Calculated properties

SrLaAg2Sb2 [P-3m1]
functional: HSE06
average DOS within approximately ±0.2 eV of the Fermi level: 0.317 states/eV per atom
polycrystalline shear modulus in the Voigt-Reuss-Hill approximation: 29.56 GPa
Young's modulus E in the Hill approximation: 74.82 GPa
C11: 116.6 GPa
C12: 41.52 GPa
C13: 34.97 GPa

FeB-type TiSi [Pnma, No. 62], +0.8% biaxial strain in the (100) plane
functional: PBEsol
average DOS within approximately ±0.2 eV of the Fermi level: 0.301 states/eV per atom
ΔE vs. the undeformed cell: 1.733 meV per atom
⟨σ_∥⟩ (tension positive): 2.348 GPa

α-ZnP2 [P43212], +1.5% shear strain between [001] and [100]
functional: AM05+U
computed smallest direct gap: 1.502 eV
experiment: unstrained ZnP2 (P41212): smallest direct gap = 2.46 eV (optical spectra)

InSn2Sb [R3m, No. 160]
functional: PET-OMAD-S (machine-learned potential)
formation enthalpy: 0.07 eV/atom

Ge [P43212]
functional: r2SCAN
atomic volume: 20.9 Å^3/atom
experiment: volume = 20.45 Å³/atom (diffraction)

Sb6WO12 [R-3]
functional: r2SCAN
formation enthalpy: -1.57 eV/atom

ZnCN2 [R-3m, No. 166]
functional: vdW-DF-cx
formation enthalpy: -0.13 eV/atom

ZrMoSi [P-62m]
functional: MACE-MPA-0 (machine-learned potential)
C44: 103.4 GPa
Voigt-Reuss-Hill Poisson ratio ν_VRH: 0.295
longitudinal sound speed in the polycrystalline material: 6.764 km s⁻¹
transverse elastic wave velocity in the polycrystal: 3.647 km s⁻¹
Debye temperature from elastic constants: 473.1 K

BaMgAu2Zn [F222, No. 22]
functional: vdW-DF
atomic volume: 26.0 Å^3/atom

BaAuZn2 [R3m], on the lattice of BaCuZn2
functional: HSE06
average DOS within approximately ±0.2 eV of the Fermi level: 0.421 states/eV per atom
average Fermi velocity: 7.080 10⁵ m/s

ordered ZrGe0.25Sn0.75 [P-43m, No. 215]
functional: TM
computed bandgap: 0.00 eV

FeNi2Cu [P4/mmm, No. 123]
functional: PET-OMat-S (machine-learned potential)
formation enthalpy: -0.02 eV/atom

Cs2RuBr6 [Fm-3m, No. 225]
functional: PBEsol+SOC
largest on-site spin moment: 1.366 Bohr magnetons
largest absolute orbital contribution to an atom's magnetic moment: 0.296 Bohr magnetons

CsKPt3Se4 [Fmm2, No. 42]
functional: SevenNet-l3i5 (machine-learned potential)
polycrystalline shear modulus in the Voigt-Reuss-Hill approximation: 4.39 GPa
Young's modulus E in the Hill approximation: 12.05 GPa
maximum zone-centre phonon frequency ω_max of the modelled cell: 262.0 cm⁻¹
energy relative to the composition-weighted average of K2Pt3Se4 and Cs2Pt3Se4 in their Fmmm forms: 0.704 meV per atom
Voigt-Reuss-Hill Poisson ratio ν_VRH: 0.373
longitudinal sound speed in the polycrystalline material: 1.841 km s⁻¹

RbPBr6 [C2/m]
functional: PBEsol
atomic volume: 33.6 Å^3/atom

Ga5N3Sb2 [R3m]
functional: HSE06
atomic volume: 17.0 Å^3/atom

Pt4Al3GaGe4 [P-43m, No. 215]
functional: HSE06
formation enthalpy: -0.71 eV/atom

ReIr5 [Cmmm], +3% biaxial strain in the (001) plane, other dimensions held
functional: PBEsol
average DOS within approximately ±0.2 eV of the Fermi level: 0.831 states/eV per atom
ΔE vs. the undeformed cell: 64.56 meV per atom
⟨σ_∥⟩ (tension positive): 22.63 GPa

Ti2Bi [I4/mmm, No. 139]
functional: PET-OMat-S (machine-learned potential)
lowest zone-centre optic mode frequency (negative when imaginary): 65.32 cm⁻¹

MgAgGaSe3 [Cm, No. 8]
functional: PBEsol
atomic volume: 25.0 Å^3/atom

Zn2STe [P-4m2], +1.6% uniaxial strain along [001]
functional: r2SCAN
computed bandgap: 1.38 eV
experiment: unstrained ZnS0.5Te0.5 (alloy): band gap = 2.36 eV

α-Bi2SeO5, -1.6% biaxial strain in the (100) plane
functional: rVV10
ΔE vs. the undeformed cell: 2.944 meV per atom
⟨σ_∥⟩ (tension positive): -1.830 GPa

ordered Mg0.5Hg0.5Te [P3m1, No. 156]
functional: r2SCAN
atomic volume: 34.7 Å^3/atom

NaCl-type GaTe
functional: r2SCAN
average DOS within approximately ±0.2 eV of the Fermi level: 0.392 states/eV per atom
average Fermi velocity: 11.49 10⁵ m/s

MgCdTe2 [P-4m2], +1.2% biaxial strain in the (001) plane
functional: PBEsol
computed bandgap: 1.36 eV

K2Na2TiTe4 [C222]
functional: AM05
computed smallest direct gap: 1.307 eV

InAuI2 [C2/m, No. 12]
functional: PBEsol+D3(BJ)
polycrystalline shear modulus in the Voigt-Reuss-Hill approximation: 7.01 GPa
Young's modulus E in the Hill approximation: 19.02 GPa
Voigt-Reuss-Hill Poisson ratio ν_VRH: 0.358
longitudinal sound speed in the polycrystalline material: 2.148 km s⁻¹
transverse elastic wave velocity in the polycrystal: 1.011 km s⁻¹
Debye temperature from elastic constants: 104.3 K

Ta2MoO8 [Cmm2, No. 35], on the lattice of V2MoO8
functional: r2SCAN
lowest zone-centre optic mode frequency (negative when imaginary): -234.2 cm⁻¹
average ε_∞: 4.596
mean long-wavelength refractive index: 2.144

ordered ZnS0.5Se0.5 [P3m1, No. 156]
functional: r2SCAN
average lattice thermal conductivity at 300 K: 17.11 W m-1 K-1
κ_L (⊥ c, 300 K): 17.28 W m-1 K-1
κ_ph ∥ c at 300 K: 16.76 W m-1 K-1
mean phonon thermal conductivity κ_ph at 300 K, excluding phonon-isotope scattering: 18.03 W m-1 K-1

2H-Si0.5Ge0.5, +1.2% shear strain between [11-20] and [0001]
functional: Tersoff (force field)
lowest zone-centre optic mode frequency (negative when imaginary): 125.9 cm⁻¹

BaSrPb2Br8 [P-1, No. 2]
functional: r2SCAN+rVV10+SOC
formation enthalpy: -1.86 eV/atom

Be3ZnS3Se [R3m, No. 160]
functional: r2SCAN
computed bandgap: 2.02 eV